First-principles data

TaRh2 in Cmcm, No. 63 by DFT (r2SCAN) → crystal density 14.21 g/cm^3, average nearest-neighbor distance 2.641 Å, a-axis lattice constant 8.414 Å, b-axis lattice constant 4.826 Å, unit cell dimension c 4.454 Å, average Rh-site bond length (12 nearest neighbors) 2.767 Å
Mg2Pb3S5 in R-3m, No. 166, +2% uniaxial deformation along [1-100] by DFT-PBEsol → softest optical mode frequency at q = 0 (negative if unstable) 38.24 cm⁻¹
BaYB2O6 in R-3 by WC (remark: without LO-TO splitting) → top zone-centre optical mode 1246 cm⁻¹
Y3Ru2Ni in P4/mmm, No. 123 by DFT-PBEsol → atomic volume 18.8 Å³/atom
K2NiBr5 in I4mm, No. 107 by DFT (LDA) → maximum local spin moment 0.603 μ_B
Ni3InSn2 in P6/mmm, No. 191, (0001)-plane biaxial strain: -1.5% by PET-OMat-S (machine-learned potential) (remark: without LO-TO splitting) → top zone-centre optical mode 257 cm⁻¹
ZrSi2-type HfSi2, (010)-plane biaxial strain: +1% by hybrid DFT (HSE06) → calculated band gap 0.00 eV; vs experiment: unstrained HfSi2 (Cmcm): band gap 0 eV (metallic, no gap)
NaCl-type GaTe by DFT-PBEsol → atomic volume 24.2 Å³/atom; vs experiment: GaTe (C2/m): volume 29.94 Å³/atom (diffraction)
RbNaI2O6 in Pm, No. 6 by DFT (r2SCAN) → formation enthalpy -0.97 eV/atom
Zr4PtGa in I422, No. 97 by vdW-DF-C09 → atomic volume 19.8 Å³/atom
NaRhS2 in P-3m1, No. 164, +2% uniaxial deformation along [11-20] by hybrid DFT (HSE06) → calculated direct gap E_g,dir 2.232 eV
YHg2 in P6/mmm by DFT-PBEsol → electronic density of states near the Fermi level (within about 0.2 eV) 0.594 states/eV per atom, Fermi velocity averaged over the Fermi surface 6.062 10⁵ m/s
post-perovskite MgGeO3 in Cmcm, No. 63, (100)-plane biaxial strain: +1% by DFT (r2SCAN) → E(ε) − E(0) 2.617 meV per atom, direction-averaged in-plane stress σ_ip (positive for tension) 4.507 GPa
PdAg7 in Fm-3m, No. 225 by HISS → calculated band gap 0.00 eV
ZrMoS4 in Pm, No. 6, (001)-plane biaxial strain: +3% by DFT (LDA) → atomic volume 19.0 Å³/atom
Nb3Cu in Pm-3n, No. 223 by DFT (r2SCAN) → atomic volume 16.6 Å³/atom
chalcopyrite AgAlS2 in I-42d, +2.4% biaxial strain in the (110) plane by DFT (r2SCAN) → perpendicular strain ε_⊥ along the (110) normal -2.207 %
Ti2InS in R3m, No. 160 by BLYP → formation enthalpy -0.69 eV/atom
LuAgSn in P63mc, No. 186 by DFT-PBEsol → electronic density of states near the Fermi level (within about 0.2 eV) 0.169 states/eV per atom, directionally averaged bare plasma frequency 2.458 eV, bare in-plane plasma frequency ω_p,ab 2.768 eV, bulk resistivity × MFP, directional mean 50.08 10⁻¹⁶ Ω m², (ρλ)_ab 40.52 10⁻¹⁶ Ω m², bulk resistivity × MFP, c direction 94.79 10⁻¹⁶ Ω m²
Au4Ge4Bi3Sb in P3m1, No. 156 by DFT-PBEsol → electronic density of states near the Fermi level (within about 0.4 eV) 0.457 states/eV per atom, G_VRH 14.47 GPa, Hill-averaged Young's modulus 40.48 GPa, second-order elastic constant C11 82.03 GPa, second-order elastic constant C12 49.07 GPa, second-order elastic constant C13 64.72 GPa
LiRhIn2 in Fm-3m, No. 225 by WC (remark: without LO-TO splitting) → top zone-centre optical mode 342 cm⁻¹
Ti3MoAl2C2 in P3m1, No. 156 by DFT-PBEsol → atomic volume 13.4 Å³/atom
Nb3B4 in Immm, No. 71, (100)-plane biaxial strain: -0.8% by DFT (r2SCAN) → softest optical mode frequency at q = 0 (negative if unstable) 198.7 cm⁻¹
In3Al2As2Sb3 in Imm2, No. 44 by DFT (LDA) → formation enthalpy -0.18 eV/atom